{"compound": "Cd₃MgS₂Se₂", "space_group": "Cmm2", "method": "DFT-PBEsol", "K0 [GPa]": 56}
{"compound": "alpha-tin", "method": "SevenNet-0 (machine-learned potential)", "average volume per atom [A^3/atom]": 36.6, "measured": "volume 34.19 Å³/atom (diffraction)"}
{"compound": "Sr₂Hg₂CTe", "space_group": "P6̄", "system": "at a pressure of 1.5 GPa", "method": "DFT-PBE", "ΔV/V0 [%]": -3.760}
{"compound": "PbSnBi₂", "space_group": "P3m1", "system": "-0.75% (0001) biaxial strain", "method": "DFT-PBE", "electronic DOS in a window of about ±0.2 eV centered on the Fermi energy [states/eV per atom]": 0.300, "E_strained − E_unstrained [meV/atom]": 0.380, "average in-plane stress (tensile positive) [GPa]": -0.199}
{"compound": "4H-silicon", "system": "+3% biaxial strain in (112̄0), no Poisson relaxation", "method": "PBE0", "computed direct band gap [eV]": 2.465, "measured": "unstrained Si (phase not stated): smallest direct gap 3.4 eV (4.2 K, at Γ point)"}
{"compound": "In₆Se₅S", "system": "2D sheet, -1% in-plane biaxial strain", "method": "MS2", "computed E_gap [eV]": 2.07}
{"compound": "GaP", "space_group": "R-3m", "method": "RPBE+D3", "E_form [eV atom⁻¹]": -0.33, "measured": "GaP (F-43m): formation enthalpy -24 kcal/mol (298 K)"}
{"compound": "LiBiZr₂Se₆", "space_group": "Pmm2", "method": "PBE0", "computed direct band gap [eV]": 2.386}
{"compound": "ZrNb₃Si₄", "space_group": "Pm", "method": "optB86b-vdW", "electronic DOS in a window of about ±0.2 eV centered on the Fermi energy [states/eV per atom]": 0.564}
{"compound": "vacancy-ordered double perovskite cesium tin(IV) bromide", "method": "DFT-PBEsol", "computed direct band gap [eV]": 1.263}
{"compound": "Fe₂PtNi₅", "space_group": "Pmm2", "method": "DFT-PBEsol", "electronic DOS in a window of about ±0.4 eV centered on the Fermi energy [states/eV per atom]": 0.907, "spin polarization around the Fermi energy [%]": -54.69, "max. atomic spin moment ms [μB]": 2.916}
{"compound": "Al₂PAs", "space_group": "R3m", "method": "revPBE+D3(BJ)", "computed direct band gap [eV]": 2.265}
{"compound": "Si₂GeO₆", "space_group": "C222", "method": "PBE0@PBE", "computed E_gap [eV]": 7.14}
{"compound": "Ga₂TeSe", "system": "2D sheet, +0.5% in-plane biaxial strain", "method": "DFT-PBEsol", "computed E_gap [eV]": 1.22}
{"compound": "Zn₆Se₅Te", "space_group": "P3m1", "method": "Stillinger-Weber (force field)", "elastic stiffness c44 [GPa]": 24.34, "Poisson's ratio (Voigt–Reuss–Hill average)": 0.314, "aggregate compressional wave velocity VP [km/s]": 4.644, "transverse wave speed cT in a polycrystalline solid [km/s]": 2.417, "Debye characteristic temperature from elastic data [K]": 279.8}
{"compound": "ZrSi₅N₈", "space_group": "I4̄", "system": "under uniaxial strain of +1.6% in the [100] direction, other dimensions fixed", "method": "HSE06@PBE", "computed E_gap [eV]": 4.47}
{"compound": "Y₃Sc₂InN₆", "space_group": "Cm", "method": "DFT-PBEsol", "computed E_gap [eV]": 0.62}
{"compound": "ReCo₂Si₇", "space_group": "Cmcm", "method": "DFT-PBE", "E_form [eV atom⁻¹]": -0.27}
{"compound": "Al3PAs2", "space_group": "P3m1", "method": "DFT-PBEsol", "computed direct band gap [eV]": 2.101}
{"compound": "elemental silver", "method": "DFT-PBE", "K0 [GPa]": 91, "measured": "bulk modulus 104 GPa (fcc, 293 K, adiabatic)"}
{"compound": "Si2GeSn", "space_group": "R3m", "system": "+2.4% uniaxial strain along [1-100]", "method": "DFT-PBEsol", "minimum optical phonon frequency ω_min at the Γ point (imaginary modes negative) [1/cm]": 57.69}
{"compound": "Cd₁₀SSe₉", "space_group": "Cm", "system": "under +3% shear between [010] and [100]", "method": "optB88-vdW", "conduction-band effective mass [m₀]": 0.06}
{"compound": "SnF₂Br₂", "space_group": "Cmmm", "method": "r2SCAN+D3(BJ)", "average volume per atom [A^3/atom]": 27.6}
{"compound": "Ti₄WC₅", "space_group": "R3̄m", "system": "uniaxial strain ε = +1% along [0001]", "method": "rev-vdW-DF2", "computed E_gap [eV]": 0.00}
{"compound": "tungsten disulphide", "system": "2D sheet, +4.5% uniaxial strain along the shortest lattice vector", "method": "WC", "E_strained − E_unstrained [meV/atom]": 22.92, "σ2D (uniaxial, tensile positive) [N/m]": 5.447}
{"compound": "PbSiGe2", "space_group": "Pmm2", "method": "AM05", "average volume per atom [A^3/atom]": 26.8}
{"compound": "indium(III) arsenide", "system": "uniaxial strain ε = -0.75% along [111]", "method": "GFN1-xTB (tight binding)", "average volume per atom [A^3/atom]": 28.1, "measured": "unstrained InAs (F-43m): volume 27.79 Å³/atom (diffraction)"}
{"compound": "hcp rhenium", "space_group": "P6₃/mmc", "system": "at a pressure of 5 GPa", "method": "DFT (LDA)", "electronic DOS in a window of about ±0.2 eV centered on the Fermi energy [states/eV per atom]": 0.825, "mean Fermi velocity ⟨vF⟩ [10⁵ m/s]": 5.812}
{"compound": "GaAl₂N₃", "space_group": "I4̄m2", "method": "GLLB-SC", "computed E_gap [eV]": 5.09, "measured": "GaAl2N3 (alloy, P63mc): band gap 4.87 eV (film, optical transmittance and reflectance)"}
{"compound": "Ta₃V₇Ge₆", "space_group": "P6̄2m", "system": "+4.5% biaxial strain in (101̄0), no Poisson relaxation", "method": "DFT-PBEsol", "electronic DOS in a window of about ±0.4 eV centered on the Fermi energy [states/eV per atom]": 0.790, "E_strained − E_unstrained [meV/atom]": 72.48, "average in-plane stress (tensile positive) [GPa]": 16.29}
{"compound": "InGaAlP₃", "space_group": "C222", "method": "DFT-PBEsol", "mh* (harmonic average over directions) [m₀]": 0.239, "VRH shear modulus G [GPa]": 41.95, "Young's modulus (Voigt–Reuss–Hill average) [GPa]": 106.9, "highest zone-center phonon frequency of the computed cell [1/cm]": 419.9, "energy relative to the Imm2 ordering [meV/atom]": 0.588}
{"compound": "Na", "space_group": "Im-3m", "method": "DFT-PBE", "remark": "doubtful", "unit cell dimension a [Å]": 4.212, "average nearest-neighbour interatomic distance [Å]": 3.647, "shortest Na nearest-neighbour distance [Å]": 3.647, "maximum first-shell bond length around sodium [Å]": 3.647, "measured": "a = 4.23 Å (bcc, near the 23 K martensitic transition)"}